Computed values

* AgMg2GaO4 (I-42m), +3.38% shear strain between [001] and [100]: PET-OMAD-S (machine-learned potential) (remark: without LO-TO splitting) maximum zone-center phonon frequency (no LO-TO splitting) 624 cm-1
* SnO (#31): DFT (LDA) (remark: doubtful: it relaxed to a cell whose proportions differ from the given one's by over 8%) softest optical mode frequency at q = 0 (negative if unstable) 99.48 cm-1
* ordered Cs2PtSTe0.5Se0.5 (#8): DD-PBE0 calculated energy gap 2.29 eV
* CaLa2Cu (R-3m): DFT-r2SCAN volume 34.7 Å3/atom
* Nb4CN (#12): DFT-PBEsol softest optical mode frequency at q = 0 (negative if unstable) 157.2 cm-1, e-ph coupling constant 0.418, electron mean free path at 300 K 6.665 nm
* V2Tl (I4/mmm), on the lattice of Nb2Tl: DFT-HSE06 density of states N(E) averaged over approximately EF ± 0.2 eV 0.565 states/eV per atom, average vF 4.673 10⁵ m/s
* Bi2STeCl2 (P3m1), +2% uniaxial strain along [0001]: rVV10 (remark: without LO-TO splitting) maximum zone-center phonon frequency (no LO-TO splitting) 238 cm-1
* ordered NaGaS1.5Se0.5 (#160), in the unit cell of In2Ga2S3Se: DFT-r2SCAN density of states N(E) averaged over approximately EF ± 0.2 eV 0.670 states/eV per atom
* ordered Cd0.5Mg0.5Se0.25Te0.75 (#156), applied [1-100]–[11-20] shear of +1.5%: DFT-r2SCAN mean nearest-neighbour distance 2.745 Å, shortest center-to-vertex distance in the Se coordination polyhedron 2.660 Å, maximum first-shell Se–neighbour separation r_max 2.689 Å
* β-HfMo2O8 (#15), -3% axial strain in the [100] direction: DFT-HSE06 calculated energy gap 4.45 eV
* IrPtGeSi (Pmn21): DFT-r2SCAN density ρ 13.29 g/cm^3, mean nearest-neighbour distance 2.435 Å, unit-cell edge length a 3.603 Å, cell parameter along the b axis 5.522 Å, lattice constant c 6.128 Å, average distance from the Pt site to its 10 nearest neighbors 2.693 Å
* ZnGaPS (#160): DFT (LDA) volume 19.4 Å3/atom
* Ti5In (#10): DFT-r2SCAN volume 17.8 Å3/atom
* Al4P3As (R3m), at 8 GPa: DFT-r2SCAN (remark: without LO-TO splitting) maximum zone-center phonon frequency (no LO-TO splitting) 506 cm-1
* ordered In0.2Ga0.8P0.4As0.6 (#160): GFN1-xTB (tight binding) C44 26.63 GPa, Poisson's ratio (Voigt–Reuss–Hill average) 0.293, estimated Vickers hardness (empirical correlation) 4.653 GPa, aggregate compressional wave velocity VP 4.688 km s⁻¹, transverse elastic wave velocity in the polycrystal 2.538 km s⁻¹, θD from elastic constants 293.9 K
* YSe2 (#129): DFT-HSE06 calculated energy gap 0.00 eV
* Mg4HfGe3O12 (#2): DFT-r2SCAN Voigt–Reuss–Hill shear modulus 116.8 GPa, modulus of elasticity (Hill average) 294.2 GPa, Poisson's ratio (Voigt–Reuss–Hill average) 0.260, aggregate compressional wave velocity VP 7.832 km s⁻¹, transverse elastic wave velocity in the polycrystal 4.464 km s⁻¹
* Ba4Zr3O10 (#139): DFT-PBEsol compression modulus 139 GPa
* SeOF2 (#29), at 8 GPa: rVV10 volume 12.6 Å3/atom; vs expt.: SeOF2 (Pca21) at ambient pressure: volume 16.44 Å³/atom (diffraction)
* HfFe5 (F-43m), +1.2% uniaxial strain along [110]: DFT-PBEsol (remark: without LO-TO splitting) maximum zone-center phonon frequency (no LO-TO splitting) 419 cm-1
* ZrS2 (#61): DFT-PBEsol (remark: without LO-TO splitting) maximum zone-center phonon frequency (no LO-TO splitting) 397 cm-1; vs expt.: ZrS2 (1T trigonal, P-3m1): highest zone-centre phonon 334 cm⁻¹ (300 K, micro-Raman spectroscopy)
* Hf2InC (#160): DFT-r2SCAN softest optical mode frequency at q = 0 (negative if unstable) 76.13 cm-1
* Nb2Co3NiSi4 (#21): SevenNet-0 (machine-learned potential) heat of formation -0.55 eV per atom
* Ta3CrRu4 (#229): AM05 volume 14.9 Å3/atom
* Cs2Al2P2S (C2/m), +1% biaxial strain in the (001) plane: HSE12s+SOC softest optical mode frequency at q = 0 (negative if unstable) 49.96 cm-1
* Zr4AuCu (Cmmm): DFT-PBEsol (remark: without LO-TO splitting) maximum zone-center phonon frequency (no LO-TO splitting) 212 cm-1
* AgInAu2Sn2 (#160): DFT-PBEsol C33 109.3 GPa, C44 9.93 GPa, orientationally averaged unscreened plasma frequency 6.146 eV, Drude ħω_p (ab-plane component) 6.219 eV, c-axis unscreened plasma energy 5.997 eV, directionally averaged resistivity–mean free path product 13.89 10⁻¹⁶ Ω m²
* Ta2NbTi3C3 (#156): PET-OMat-S (machine-learned potential) softest optical mode frequency at q = 0 (negative if unstable) 42.54 cm-1
* stannite Cu2CdSiTe4 (#121), +1.5% (001) biaxial strain, out-of-plane dimension fixed: DFT-HSE06 calculated energy gap 1.18 eV
* IrZnIn2 (#194): DFT-PBEsol volume 18.1 Å3/atom
* RbAgSc2S4 (P-6m2): DFT-PBEsol volume 21.0 Å3/atom
* CuGa3Bi2Se2 (#115): DFT (LDA) volume 25.7 Å3/atom